Computed values

With HSE, we obtain for Y$_2$CoGe$_3$ (space group Cm) a heat of formation of -0.6 eV atom⁻¹.
Calculations on CaRhO$_6$I (space group P312) with r²SCAN yield a unit-cell parameter a of 5.178 Å, a unit-cell edge length c of 5.003 Å, a density of 5.231 g/cm³ and an average nearest-neighbour interatomic distance of 1.973 Å.
Calculations on GaAl$_7$As$_8$ (space group P3m1) with PET-OMAD-S (machine-learned potential) yield a heat of formation of -0.4 eV atom⁻¹.
Calculations on wurtzite AlN (space group P6$_3$mc) with r²SCAN (remark: without LO-TO splitting) yield a highest phonon wavenumber at q = 0 (without LO–TO splitting) of 740 cm⁻¹. As measured, AlN (F-43m) has a highest zone-centre phonon of 646 cm⁻¹ (film, infrared spectroscopic ellipsometry).
With GGA-PBEsol, we obtain for BaAlAu$_2$Zn (space group I$\bar{4}$m2) an average volume per atom of 22 Å^3/atom.
With DFT-LDA, we obtain for KBaAs (space group P6$_3$/mmc) (remark: doubtful: it includes the strain energy of another functional's geometry) a heat of formation of -0.9 eV atom⁻¹.
Calculations on PbBrI (space group P21/m) (-1% biaxial strain in the (100) plane) with r2SCAN+rVV10 yield a unit-cell parameter a of 7.429 Å, a b lattice parameter of 4.439 Å, a unit-cell edge length c of 7.675 Å, a density of 5.853 g/cm³, an average nearest-neighbour interatomic distance of 3.098 Å and a distance from lead to the closest atom in its first coordination shell of 3.044 Å.
Calculations on KBiO$_2$ (space group C2/c) (+2% isotropic strain within the (010) plane) with mTASK yield a calculated minimum direct energy gap of 3.082 eV.
With DFT-LDA, we obtain for CdZn$_3$S$_2$Se$_2$ (space group Amm2) a conduction-band effective mass of 0.11 m_e.
With vdW-DF2, we obtain for CdSnZn$_2$Te$_4$ (space group I$\bar{4}$) an average volume per atom of 38 Å^3/atom.
With r2SCAN+SOC, we obtain for YRu$_2$GeSi (space group I4mm) (remark: doubtful: the average over energy may be far from the value at the Fermi level itself, and can even change the other way) a density of states N(E) averaged over approximately E$_F$ ± 0.2 eV of 0.467 states/eV per atom.
Calculations on TaNb$_2$Mo$_3$ (space group Cmmm) with HSE yield a density of states N(E) averaged over approximately E$_F$ ± 0.2 eV of 0.534 states/eV per atom.
With r²SCAN, we obtain for InAl$_3$P$_2$Sb$_2$ (space group Cm) (+2.25% shear deformation between [010] and [001]) a calculated bandgap energy of 1.0 eV.
With optB86b-vdW, we obtain for Y6AsPS4 (space group C2/m) a calculated bandgap energy of 0.0 eV.
With GGA-PBEsol, we obtain for TiGaB (space group P$\bar{6}$m2) (-0.5% isotropic strain within the (0001) plane) an average volume per atom of 12 Å^3/atom.
Calculations on HfTiCN (space group R3m) with r²SCAN yield an electron-phonon resistivity at 300 K of 15 μΩ cm.